Calculated properties

K3BP2 in C2/c was studied in r²SCAN, where its bulk modulus B equals 20 GPa.

Within r²SCAN, the (11-23) surface of Sc3TiO6 in R-3 (remark: may be polar) is found to have an E_surf of 1.4 J/m^2.

Within r²SCAN, langasite-type Ba3Ga3TaSi2O14 is found to have an atomic volume of 14 Å3/atom. When Ba3Ga3TaSi2O14 (P321) is measured, the volume is 14.17 Å³/atom (298 K, diffraction).

Cu3ZnV4O14 in P1, #1 was studied in r²SCAN+U with independent particles and r²SCAN+U's gap, at long wavelengths, where its IPA birefringence Δn(0) in the static limit equals 0.227 and its independent-particle refractive index in the long-wavelength limit equals 2.23.

Y2Zr2N3 in C2/m was studied in r²SCAN, where its net spin moment equals 0.0 μ_B/atom.

Within r²SCAN, NbTcBe4 in P63mc, #186 is found to have a shear modulus of 151 GPa and a Young's modulus of elasticity of 361 GPa.

Within r²SCAN, ordered Ta0.2Nb0.8C in Immm, #71 is found to have a theoretical density of 9.06 g/cm^3, an energy relative to competing phases of 10 meV atom⁻¹, an E_coh of 7.82 eV per atom and a Fermi-level density of states of 0.35 per eV per atom.

Within r²SCAN, Nb5SiB2 in I4/mcm is found to have a bulk modulus B of 227 GPa.

Within r²SCAN, Cu2ZnO4 in I41/amd, #141 is found to have a bulk modulus B of 96 GPa.

Within HSE06+D3, Sc2TeS2 in Immm, #71 is found to have a calculated smallest valence-to-conduction band separation at the same k-point of 2.00 eV, a theoretical density of 3.93 g/cm^3 and an energy relative to competing phases of 43 meV atom⁻¹.

Within r²SCAN, BaCu2As2 in I4/mmm, #139 is found to have an electrical resistivity at 300 K of 50 μΩ-cm.

The (310) surface of TiV2O4 in Fd-3m was studied in r²SCAN+U, where its ionisation energy equals 3.7 eV.

KAsO3 in P212121, #19 was studied in r²SCAN, where its theoretical density equals 3.06 g/cm^3, its energy relative to competing phases equals 10 meV atom⁻¹ and its E_coh equals 4.11 eV per atom.

Within r²SCAN+U, ScV2O6 in P21/c, #14 is found to have a bulk modulus B of 173 GPa.

Within r²SCAN, La4Ga2Sn5 in P2/m, #10 is found to have an atomic volume of 29 Å3/atom.

The (021) face of TiWTc in Cmcm, #63 was studied in r²SCAN, where its E_surf equals 3.4 J/m^2.

Ca5In2Sb6 in Pbam, #55 was studied in MPB, on r²SCAN+rVV10 with the gap of HSE06 (remark: the shortest wavelength that was tried), where its minimum wavelength for anomalous GVD in a waveguide equals 2184 nm.

Ca3ZnSi2 in Pnma, #62 was studied in r²SCAN, where its imaginary part of the interband dielectric function averaged over 800–2500 nm equals 12.0, its average C_abs/V of a small sphere in water (λ = 700–1350 nm) equals 4.2 μm² per μm³ and its average C_abs/V of a small sphere in water (λ = 400–700 nm) equals 17.1 μm² per μm³.

ordered SnSe0.5S0.5 in P21/m, #11 was studied in r²SCAN, where its atomic volume equals 27 Å3/atom.

Within isotropic Eliashberg theory in r²SCAN, ordered Zr0.25Ti0.75N in Cmmm, #65 is found to have a Tc (isotropic Migdal–Eliashberg) of 13.6 K.

Within isotropic Eliashberg theory in r²SCAN, CdI2-type IrTe2 is found to have a Tc (iso. Eliashberg, r2SCAN) of 5.2 K.

Within r²SCAN, Sc2O2Se in P63/mmc, #194 is found to have an a-axis lattice thermal conductivity at 300 K (r2SCAN, phonon BTE) of 13.48 W m⁻¹ K⁻¹, a BTE-calculated b-direction phonon thermal conductivity κph at 300 K in r2SCAN of 13.48 W m⁻¹ K⁻¹, a lattice thermal conductivity κL in the c direction at 300 K from the phonon BTE with the r2SCAN functional of 12.74 W m⁻¹ K⁻¹, a cutoff MFP giving half of the total lattice thermal conductivity at 300 K by the BTE with the r2SCAN meta-GGA of 26.3 nm, an average LTC at 300 K excluding isotope scattering, from r2SCAN Boltzmann transport calculations of 13.66 W m⁻¹ K⁻¹ and a proportion of the scattering of heat-conducting phonons due to four-phonon processes at 300 K with the r²SCAN meta-GGA of 4.14 %.

Within MPB, on r²SCAN with the gap of HSE06, rock-salt SrO in Fm-3m is found to have a minimum wavelength for anomalous GVD in a waveguide of 677 nm.

Within r²SCAN, alpha-B in R-3m is found to have a lattice thermal conductivity along the most conductive direction at 300 K (BTE, r2SCAN) of 172.01 W m⁻¹ K⁻¹.

γ-TiAl in P4/mmm was studied in r²SCAN, where its plasma frequency anisotropy ωp,mid/ωp,max along the principal axes equals 1, its solar absorptance of a flat surface equals 43 %, its T_vis (daylight, 200 nm thick film) equals 0.00 %, its plasmonic figure of merit −ε′/ε″ at 555 nm equals 0.00, its R(555 nm) equals 50 % and its polarization-dependent reflectance difference (555 nm) equals 1 points.

Within r²SCAN, the (331) surface of Pt in Fm-3m is found to have a work function of 5.4 eV. In the lab, it shows a work function of 5.12 eV (single crystal, (331) face, field emission).

Within r²SCAN, MgNbPd6 in P4/mmm is found to have a plasma frequency anisotropy ωp,mid/ωp,max along the principal axes of 1, a solar absorptance of a flat surface of 39 %, a T_vis (daylight, 10 nm thick film) of 12 %, a plasmonic figure of merit −ε′/ε″ at 633 nm of 0.00, a R(633 nm) of 63 % and a polarization-dependent reflectance difference (633 nm) of 2 points.

The (100) face of Tm2Hg in Pnma, #62 was studied in r²SCAN+rVV10, where its E_surf equals 1.6 J/m^2.

Within r²SCAN, from the Fermi surface, NaTc3As2 in C2/m is found to have a directionally averaged Drude plasma energy of 3.23 eV.

Within vdW-DF-cx, Ca2N in R-3m is found to have an atomic volume of 23 Å3/atom. Experiment gives Ca2N (R-3m) a volume of 24.02 Å³/atom (298 K, diffraction).

Within HSE06+D3, ordered InSb0.5P0.5 in I-42d, #122 is found to have a calculated smallest valence-to-conduction band separation at the same k-point of 0.99 eV, a theoretical density of 5.53 g/cm^3 and an energy relative to competing phases of 22 meV atom⁻¹.

LiScW2O8 in C2/c, #15 (carriers: electrons) was studied in HSE06, where its minimum eigenvalue of the electron effective mass tensor at the HSE06 level equals 2.12 m₀, its HSE06 electron effective mass along the heaviest direction equals 6.16 m₀, its assured m*_DOS,e (HSE06) equals 4.23 m₀, its HSE06 Fermi surface complexity factor for electrons equals 1.5, its assured Fermi surface complexity factor for electrons from HSE06 equals 1.5 and its minimum vertical separation between the two lowest conduction bands near the CBM (HSE06) equals 0.13 eV.